Simulation summary

Zn6S3SeTe2 (P3m1)
functional: DFT-PBE
lattice parameter along the a axis: 4.057 Å
lattice parameter c: 19.91 Å

NaCl-type BaS, As incorporated on the S sublattice, 1 out of 16
functional: DFT-PBEsol
lattice parameter along the a axis: 6.379 Å
average of the 6 shortest interatomic distances from the doping site: 3.251 Å
atomic volume change ΔΩ/Ω_0: 0.808 %

Ge4SSe3 (Pm), B incorporated on the Ge sublattice (site 3 of 4), 1 out of 16
functional: r²SCAN+rVV10
lattice parameter along the a axis: 4.556 Å
b: 3.703 Å
lattice parameter c: 10.82 Å
average of the 3 shortest interatomic distances from the doping site: 2.021 Å
atomic volume change ΔΩ/Ω_0: -0.684 %

Al2SeS (P-6m2), Fe substituting for Al (next to 1 Al and 3 S), 1 in 16
functional: PBE+D3(BJ)
lattice parameter along the a axis: 3.655 Å
lattice parameter c: 15.73 Å
average of the 4 shortest interatomic distances from the doping site: 2.317 Å
atomic volume change ΔΩ/Ω_0: -0.754 %

O3-NaTiO2
functional: DFT-PBE
lattice parameter along the a axis: 3.009 Å
lattice parameter c: 16.57 Å
experiment: a = 3.045, c = 16.262 Å (295 K, powder diffraction)

SbSBr (Pnma)
functional: PBE+D3(BJ)
lattice parameter along the a axis: 8.181 Å
b: 3.930 Å
lattice parameter c: 9.725 Å
experiment: a = 8.26, b = 3.97, c = 9.79 Å (diffraction, on the paper's own axes)

TiSi2 (C2/c), Ge incorporated on the Si sublattice (12-fold site), 1 out of 20
functional: DFT-PBEsol
lattice parameter along the a axis: 3.526 Å
b: 13.40 Å
lattice parameter c: 3.568 Å
average of the 12 shortest interatomic distances from the doping site: 2.773 Å
atomic volume change ΔΩ/Ω_0: 0.606 %

Fe5Rh4Co (P4/m), Pt incorporated on the Fe sublattice (8-fold site), Pt doping level: 6.67%
functional: DFT-PBE
lattice parameter along the a axis: 6.687 Å
lattice parameter c: 2.975 Å
average of the 8 shortest interatomic distances from the doping site: 2.703 Å
atomic volume change ΔΩ/Ω_0: 1.092 %

WSSe (P-3m1), As incorporated on the S sublattice, 1 out of 8
functional: PBE+D3(BJ)
lattice parameter along the a axis: 3.228 Å
lattice parameter c: 12.35 Å
average of the 3 shortest interatomic distances from the doping site: 2.529 Å
atomic volume change ΔΩ/Ω_0: 0.028 %

Ni, (0001) film, about 12 Å thick
functional: DFT-PBEsol
lattice parameter along the a axis: 2.444 Å
average nearest-neighbor distance: 2.435 Å
thickness d from the bottommost to the topmost atom: 9.985 Å

cuprite Cu2O, N incorporated on the O sublattice, 1 out of 8
functional: DFT-PBE
lattice parameter along the a axis: 4.316 Å
average of the 4 shortest interatomic distances from the doping site: 1.826 Å
atomic volume change ΔΩ/Ω_0: -0.577 %

pyrite CuS2
functional: DFT (LDA)
lattice parameter along the a axis: 5.657 Å
experiment: a = 5.789 Å (diffraction)